Within WC, monoclinic gallium oxide (under biaxial strain of +2.4% in the (100) plane, other dimensions fixed) is found to have a theoretical E_gap of 1.79 eV. In the lab, unstrained Ga2O3 (beta, monoclinic, C2/m) shows a band gap of 4.6 eV (powder, 300 K, diffuse reflectance).
MgCd2ZnTe4 (space group Pmm2) was studied in HSE12, where its theoretical E_gap equals 2.31 eV.
cubic CaCu (space group Pm-3m) was studied in r²SCAN+rVV10, where its theoretical E_gap equals 0.00 eV.
Y2Rh4AlGa3 (space group Amm2) was studied in HSEsol, where its theoretical E_gap equals 0.00 eV.
tetragonal Ga4CO4 (space group I-4) ([110] axis strained uniaxially by +0.5%) was studied in HSE06, where its theoretical E_gap equals 3.51 eV.
Within r²SCAN, tetragonal SiS2 (space group I-42d) (-1.6% biaxial strain in the (110) plane) is found to have a theoretical E_gap of 3.50 eV.
monoclinic Ba3LaO4 (space group C2/m) ((001) biaxial strain, ε = -4.5%) was studied in HSE06, where its theoretical E_gap equals 0.00 eV.
Within r²SCAN+SOC, monoclinic GaAl2BN4 (space group Pm) is found to have a theoretical E_gap of 3.32 eV.
tetragonal MgZn2S3 (space group I-4m2) (+0.75% [001]/[110] shear strain) was studied in r²SCAN0, where its theoretical E_gap equals 4.64 eV.
Within r²SCAN-L, cubic YHfIrZn (space group F-43m) is found to have a theoretical E_gap of 0.00 eV.
tetragonal Al4NP2Sb (space group P-4m2) was studied in PBEsol (remark: doubtful: the gap is so narrow that the bands may be crossed or inverted), where its theoretical E_gap equals 0.10 eV.
Within HSE06, monoclinic LiGaSTe (space group Cc) is found to have a theoretical E_gap of 3.05 eV.
Mg2Be3S2Se3 (space group R3m) was studied in r²SCAN, where its theoretical E_gap equals 2.78 eV.
Within revTPSS, orthorhombic Si2Ge3C (space group Imm2) is found to have a theoretical E_gap of 0.00 eV.
tetragonal NiSiP2 (space group P-4m2) was studied in r²SCAN, where its theoretical E_gap equals 0.00 eV.
rutile tin dioxide (space group P4_2/mnm) (+3.6% strain along the [001] axis, no transverse cell relaxation) was studied in GW (G₀W₀@r²SCAN), where its theoretical E_gap equals 2.29 eV. In experiments on SnO2 (P42/mnm), the band gap is 3.5 eV (n-type electrode).
Within HISS, tetragonal Mn2FeCoAl8 (space group I4/mmm) is found to have a theoretical E_gap of 0.00 eV.
tetragonal Bi2OS2 (space group P4/nmm) ((001) biaxial strain, ε = +2%) was studied in DSH+SOC, where its theoretical E_gap equals 0.66 eV. Experimentally, unstrained Bi2OS2 (tetragonal layered, CeOBiS2 type, P4/nmm) has a band gap of 0.99 eV (powder, diffuse reflectance).
rhombohedral antimony ((11-20) biaxial strain, ε = +1%) was studied in HSE06, where its theoretical E_gap equals 0.00 eV. Measurements on unstrained Sb (amorphous) find a band gap of 0.1 eV.
monoclinic AuAsO4 (space group C2/c) (in the unit cell of AuPO4) was studied in HSE06, where its theoretical E_gap equals 3.74 eV.
orthorhombic N (nitrogen) (space group Cmcm) ([010] axis strained uniaxially by -1.5%) was studied in r²SCAN+D3(BJ), where its theoretical E_gap equals 7.48 eV. In the lab, N2 (Pa-3) shows an optical gap of 8.5 eV (film, 6 K, VUV absorption).
Within r²SCANh, rhombohedral Ga7P3As3Sb (space group R3m) ([0001] axis strained uniaxially by -1.2%) is found to have a theoretical E_gap of 0.71 eV.
D022 VPd3 was studied in r²SCAN, where its theoretical E_gap equals 0.00 eV.
RbYS2 (space group P-3m1) was studied in LDA, where its theoretical E_gap equals 2.23 eV. As measured, RbYS2 (R-3m) has a band gap of 4.04 eV (doped, band edge in photoluminescence excitation).
Within r²SCAN+D3(BJ), Mg5CdZn4Sn2 (space group I4/mmm) (+1.6% biaxial strain in the (001) plane) is found to have a theoretical E_gap of 0.00 eV.
Within TASK, tetragonal BeZnS2 (space group P-4m2) is found to have a theoretical E_gap of 4.34 eV.
trigonal ZnSe (zinc selenide) (space group P3m1) was studied in optB86b-vdW, where its theoretical E_gap equals 1.23 eV. As measured, ZnSe (phase not stated) has a band gap of 2.7 eV (300 K, direct; zincblende and wurtzite not distinguished).
rhombohedral SrLa2SnO6 (space group R3) (in the unit cell of CaLa2SnO6) was studied in PBEsol, where its theoretical E_gap equals 3.81 eV.
Within HSE06, rhombohedral Ti2Nb5 (space group R-3m) is found to have a theoretical E_gap of 0.00 eV.
Within PBEsol, monoclinic In2Al (space group C2/m) (in the unit cell of In2Sn) is found to have a theoretical E_gap of 0.00 eV.
Within HSE06, SiGe9 (space group I-4m2) (+1.6% uniaxial strain along [110]) is found to have a theoretical E_gap of 0.80 eV.
tetragonal Lu2CrO6 (space group I-42m) was studied in DSH, where its theoretical E_gap equals 4.83 eV.